First-principles data

When Na (space group Im-3m) is calculated with PET-MAD-S 1.6 (machine-learned potential), the V/N is 38 Å³/atom. When Na (Im-3m) is measured, the volume is 37.71 Å³/atom (5 K, diffraction).
We ran LDA on hcp barium metal and found that its V/N is 53 Å³/atom. Experiment gives Ba (Im-3m) a volume of 63.44 Å³/atom (300 K, diffraction).
When trigonal Ir₉NbHf₂ (space group P3̄m1, no. 164) is calculated with PBEsol, the V/N is 15 Å³/atom.
When tetragonal ordered In₀.₇₅Ga₀.₂₅P (space group I4̄2m, no. 121) is calculated with PET-OMat-S (machine-learned potential), the V/N is 25 Å³/atom.
When monoclinic ordered HfTe₁.₅Se₂.₅ (space group Pm, no. 6) is calculated with r2SCAN, the V/N is 28 Å³/atom.
We ran PET-OMAD-S (machine-learned potential) on monoclinic GaMgAs (space group C2, no. 5) and found that its V/N is 22 Å³/atom.
When orthorhombic ordered Si₀.₅Sn₀.₅ (space group Fmmm, no. 69) is calculated with SevenNet-0 (machine-learned potential), the V/N is 29 Å³/atom.
When monoclinic PtSSe (space group Cm, no. 8) is calculated with r2SCAN+D3(BJ), the V/N is 20 Å³/atom.
When monoclinic Sc₄YN₅ (space group C2/m, no. 12) is calculated with PBEsol, the V/N is 12 Å³/atom.
When monoclinic ordered Cs₀.₅Rb₀.₅Ag₃Te₂ (space group C2/m, no. 12) is calculated with rev-vdW-DF2, the V/N is 37 Å³/atom.
We ran HSE06 on monoclinic Cu₃Ni₆Ru₄Co₂ (space group C2/m, no. 12) (remark: doubtful) and found that its V/N is 12 Å³/atom.
We ran mBEEF on cubic Pt₃NiTa₄Si₄ (space group P4̄3m, no. 215) and found that its V/N is 17 Å³/atom.
When orthorhombic tantalum diselenide (space group Cmcm, no. 63) is calculated with r2SCAN+D3(BJ), the V/N is 22 Å³/atom. In the lab, TaSe2 (P63/mmc) shows a volume of 21.58 Å³/atom (diffraction).
We ran r2SCAN on La2CrO6 (space group C2/c) and found that its V/N is 14 Å³/atom. When La2CrO6 (C2/c) is measured, the volume is 14.26 Å³/atom (diffraction).
We ran GFN1-xTB (tight binding) on tetragonal Cu₂BeCl₄ (space group I4̄2m, no. 121) and found that its V/N is 21 Å³/atom.
We ran r2SCAN on tetragonal Pt₅SbSi (space group P4/mmm, no. 123) and found that its V/N is 16 Å³/atom.